Simulation summary

Calculations on a CrPd6Te2(001) slab [I-4m2] with r2SCAN yield an adsorption energy of whole H2S in r2SCAN of -0.44 eV.
Calculations on Ba3Ga3NbSi2O14 [P321] with HSE06 yield a volume of 14.3 Å³/atom.
When AlPO4 (berlinite, P3121) is measured, the density is 2.58 g/cm³. With LDA, we obtain for AlPO4 [P2_1] a density of 2.25 g/cm³ and an energy above competing phases of 15 meV/atom.
Calculations on Gd3Al [Pm-3m] with r2SCAN yield a density of 7.45 g/cm³, an energy above competing phases of 37 meV/atom, a cohesive energy of 4.14 eV/atom and a states at Fermi level of 0.67 per eV per atom.
Calculations on a Th5CSb3(11-22) slab [P6_3/mcm] with r2SCAN yield a work function of 3.09 eV.
Calculations on interstitial H in HgCdTeS [R3m] with r2SCAN+rVV10, against HSE06's band edges yield a formation energy of interstitial H⁺ at the valence-band top of 0.95 eV.
Calculations on Sr3Sc4O9 [R3] with HSE06 with spin-orbit coupling where it matters, at 300 K yield a density-of-states mass of the electrons in HSE06 of 0.77 mₑ.
With PBEsol, we obtain for HoRhIn [P-62m] a density of 10.46 g/cm³, an energy above competing phases of -10 meV/atom and a states at Fermi level of 0.62 per eV per atom.
Calculations on a V2GaN MAX phase(10-10) slab with r2SCAN+rVV10 yield a work function of 3.99 eV.
When BaZn(CO3)F2 (P63/m) is measured, the volume is 12.56 Å³/atom (diffraction). Calculations on BaZn(CO3)F2 [P6_3/m] with HSE06 yield a volume of 12.8 Å³/atom.
Calculations on LiSr4Si4N8F [P4nc] with r2SCAN+U ΔSCF, scaled to measurement yield an estimated energy of Ce³⁺'s lowest 4f-5d absorption of 2.76 eV.
When Ag3PS4 (Pmn21) is measured, the band gap is 2.43 eV (powder, diffuse reflectance). Calculations on Ag3PS4 [Pmn2_1] with HSE06 yield a calculated band gap of 2.32 eV.
Calculations on HfZnAl [Imma] with PBEsol yield a calculated band gap of 0.00 eV.
Calculations on the (100) surface of pyrite-type MgSe2 [Pa-3] with r2SCAN+rVV10 yield an ionization potential of 5.68 eV.
With HSE06, we obtain for LaAsO3 [P21/m] a formation energy of -2.53 eV/atom.
With r2SCAN, we obtain for Y12Re5C15 [P-62m] a bulk modulus of 136 GPa.
Calculations on Nd3SbTe2 [Immm] with r2SCAN yield a density of 6.91 g/cm³, an energy above competing phases of -3 meV/atom and a states at Fermi level of 0.48 per eV per atom.
With r2SCAN, we obtain for CaPdSb [Pnma] a magnetic moment of 0.00 μB/atom.
Calculations on Pt7Ge [Fm-3m] with r2SCAN, harmonic yield a lowest optical phonon at Γ (negative if imaginary) by r2SCAN of -26 cm⁻¹, a highest phonon at Γ without the LO shift by r2SCAN of 199 cm⁻¹, a lowest phonon among the waves that double the cell (negative if imaginary) by r2SCAN of 11 cm⁻¹, a most imaginary phonon (negative, or 0 if there is none) by r2SCAN of -26 cm⁻¹ and a top of the phonon spectrum by r2SCAN of 199 cm⁻¹.
With r2SCAN, we obtain for a V2FeB2(110) slab [P4/mbm] a surface energy of 3.80 J/m2.
With r2SCAN, we obtain for TaV2 [I4/mmm] a largest atomic moment of 1.23 μB, a magnetisation of 0.00 T, a size of the spin polarisation at Fermi level of 0.00 % and a lead of parallel spins over the best other order of -35 meV per magnetic atom.
With r2SCAN+rVV10, we obtain for Ba2SrTeO6 [R-3] a magnetic moment of 0.00 μB/atom.
With r2SCAN, we obtain for a neutral vacant N site in Ti2ZnN MAX phase a change of the net moment by a vacancy of 0.00 μB.
With r2SCAN, we obtain for Ag2MgGeTe4 [I-42m] a volume of 31.9 Å³/atom.
With learned potential, on a structure that it relaxed and DFT didn't, we obtain for a ZnRu2O6(10-10) slab [P321] (slab: large) an adsorption energy of H by a learned potential, on a structure that it relaxed and DFT didn't of -1.53 eV, an adsorption energy of S by a learned potential, on a structure that it relaxed and DFT didn't of -1.34 eV and an adsorption energy of H less that of S by a learned potential, on a structure that it relaxed and DFT didn't of -0.18 eV.
With r2SCAN+rVV10, we obtain for ScHf4N5 [R-3m] a volume of 11.5 Å³/atom.
Calculations on MgHfN2 [I4_1/amd] with r2SCAN yield an electronic permittivity by r2SCAN of 7.44.
Calculations on ScGe2 [Cmcm] with RPBE (remark: −0.46 eV on another face) yield an adsorption energy of N by RPBE of -0.17 eV.
With r2SCAN, we obtain for a V5Te8(010) slab [C2/m] a work function of 5.01 eV.
With r2SCAN, we obtain for Ir2B3 [P63/mmc] a magnetic moment of 0.00 μB/atom.
Calculations on NaTaN2 [R-3m] with HSE06 yield a calculated least direct gap of 2.92 eV.
With r2SCAN+rVV10, we obtain for a neutral vacant Te site in Ac2AsTe [Pmmn] (Te-rich growth conditions) a formation energy of 4.49 eV.